{"compound": "BaSrCaRuO6", "space_group": "F-43m, #216", "method": "PBEsol+SOC", "remark": "not the ground state", "density of states within about 0.2 eV of the Fermi energy [states/eV per atom]": 0.486, "max. atomic spin moment ms [μB]": 1.157, "largest absolute orbital contribution to an atom's magnetic moment [μB]": 0.064}
{"compound": "SmAg2Zn", "space_group": "C2/c, #15", "method": "GGA-PBEsol", "volume [Å^3/atom]": 20}
{"compound": "Cu4AgAl5", "space_group": "P4/mmm", "system": "+2.4% uniaxial strain along [110], other dimensions held", "method": "GGA-PBEsol", "remark": "doubtful: the k-mesh, or the interpolation on it, may be too coarse", "energy difference ΔE with respect to the unstrained lattice [meV per atom]": 5.214, "axial stress under uniaxial loading (tensile positive) [GPa]": 4.806}
{"compound": "MgHg2S3", "space_group": "Cm, #8", "system": "ordered variant in Imm2", "method": "HSE", "volume [Å^3/atom]": 25}
{"compound": "HfZrTiSe6", "space_group": "P312", "method": "r2SCAN+rVV10", "volume [Å^3/atom]": 24}
{"compound": "B19 TiAu", "space_group": "Pmma", "system": "at 10 GPa", "method": "r²SCAN", "theoretical band gap [eV]": 0.0}
{"compound": "CsB3S5", "space_group": "P1, #1", "system": "[100] axis strained uniaxially by +3%", "method": "HSE", "a-axis lattice constant [Å]": 5.653, "cell parameter along the b axis [Å]": 6.079, "c-axis lattice parameter [Å]": 7.040, "crystal density [g cm⁻³]": 2.461, "average nearest-neighbor distance [Å]": 2.014, "shortest Cs nearest-neighbour distance [Å]": 3.569}
{"compound": "Ba5Bi2OSe", "space_group": "P4/mmm, #123", "method": "GGA-PBEsol", "strong-absorption edge at α = 10 × 10⁴ cm⁻¹ [eV]": 1.342, "reflectance at 589 nm [%]": 32.49, "optical constant n at 589 nm": 3.004, "Im(ñ) at 589 nm": 1.330, "optical constant n at 193 nm": 1.082, "Im(ñ) at 193 nm": 1.547}
{"compound": "SrLiP", "space_group": "P63/mmc", "method": "r²SCAN", "formation energy [eV per atom]": -1.2}
{"compound": "Fe3Ir", "space_group": "P4/mmm", "method": "GGA-PBEsol", "incompressibility [GPa]": 226}
{"compound": "Co5Cu3", "space_group": "R-3m", "method": "DFT-LDA", "density of states within about 0.2 eV of the Fermi energy [states/eV per atom]": 1.122, "spin polarization near the Fermi level [%]": -71.10, "max. atomic spin moment ms [μB]": 1.530}
{"compound": "BaCa3O12", "space_group": "C2, #5", "method": "r2SCAN0", "strong-absorption edge at α = 10 × 10⁴ cm⁻¹ [eV]": 6.503, "reflectance at 589 nm [%]": 6.165, "optical constant n at 589 nm": 1.661, "Im(ñ) at 589 nm": 0.000, "optical constant n at 193 nm": 1.921, "Im(ñ) at 193 nm": 0.131}
{"compound": "Hf2CrNi", "space_group": "P4/mmm", "system": "on the lattice of Hf2CrPt", "method": "DFT-LDA", "remark": "doubtful", "magnetic moment per atom [Bohr magnetons per atom]": 0.2}
{"compound": "TaMoNiGa5", "space_group": "Pmm2", "method": "r²SCAN", "volume [Å^3/atom]": 15}
{"compound": "Cu6Sn", "space_group": "R-3m, #166", "system": "+2.25% equibiaxial strain in (10-10)", "method": "SOGGA", "volume [Å^3/atom]": 13}
{"compound": "URu3B2", "space_group": "P6/mmm, #191", "method": "GGA-PBEsol", "theoretical band gap [eV]": 0.0}
{"compound": "V3MoC4", "space_group": "I4/mmm, #139", "method": "r²SCAN", "volume [Å^3/atom]": 9}
{"compound": "Sr6TaO8", "space_group": "Fm-3m, #225", "system": "-1% equibiaxial strain in (001)", "method": "HSE", "theoretical band gap [eV]": 0.0}
{"compound": "NiFe", "space_group": "P42/mmc", "system": "started as P42/mmc", "method": "SevenNet-l3i5 (machine-learned potential)", "volume [Å^3/atom]": 11, "measured": "NiFe (P4/mmm): volume 11.49 Å³/atom (diffraction)"}
{"compound": "scheelite-type CaMoO4", "system": "-2% equibiaxial strain in (001)", "method": "GGA-PBEsol", "strain component in the direction normal to (001) [%]": 1.657}
{"compound": "LaY2ScP4", "space_group": "Imma, #74", "system": "ordering with Imma symmetry, 62% of pairs unlike", "method": "vdW-DF-cx", "remark": "doubtful: it includes the strain energy of another functional's geometry", "E − E(P2/m ordering) [meV per atom]": 10.94}
{"compound": "Ga7NAs6", "space_group": "R3m", "method": "GGA-PBEsol", "formation energy [eV per atom]": -0.2}
{"compound": "B3AlN2As2", "space_group": "Pm", "method": "LAK", "directionally averaged hole effective mass (harmonic mean) [m_0]": 0.303}
{"compound": "Ag2AsOF5", "space_group": "Imm2", "system": "+1% biaxial strain in the (001) plane", "method": "r²SCAN", "strong-absorption edge at α = 10 × 10⁴ cm⁻¹ [eV]": 5.706, "reflectance at 589 nm [%]": 5.437, "optical constant n at 589 nm": 1.607, "Im(ñ) at 589 nm": 0.026, "optical constant n at 193 nm": 1.736, "Im(ñ) at 193 nm": 0.266}
{"compound": "BaMn2F6", "space_group": "P-31m, #162", "system": "UUD spin structure", "method": "GW (G0W0@r2SCAN)", "theoretical band gap [eV]": 6.0}
{"compound": "Mg2CdSnSe4", "space_group": "Fmmm, #69", "method": "r²SCAN", "volume [Å^3/atom]": 23}
{"compound": "Ta2MnFeIr2Al2", "space_group": "P-4m2", "method": "PBEsol+SOC", "magnetic moment per atom [Bohr magnetons per atom]": 0.1}
{"compound": "NiSn2Bi", "space_group": "P21/m, #11", "method": "PET-OMat-S (machine-learned potential)", "remark": "doubtful", "frequency of the lowest Γ-point optical mode (negative values denote imaginary frequencies) [cm⁻¹]": 32.43}
{"compound": "Mg3Cd2HgTe6", "space_group": "Cm, #8", "system": "[100] axis strained uniaxially by -1.5%", "method": "vdW-DF2", "directionally averaged hole effective mass (harmonic mean) [m_0]": 0.235}
{"compound": "Mg3CuTi4N8", "space_group": "P1", "system": "on the lattice of Mg3CdTi4N8", "method": "r²SCAN", "density of states within about 0.4 eV of the Fermi energy [states/eV per atom]": 0.307}
{"compound": "AuNiSn", "space_group": "P-62m, #189", "method": "MS-PBEl", "density of states within about 0.2 eV of the Fermi energy [states/eV per atom]": 0.563}
{"compound": "ScAuIn5", "space_group": "P4/mmm, #123", "method": "r2SCAN+SOC", "density of states within about 0.2 eV of the Fermi energy [states/eV per atom]": 0.397}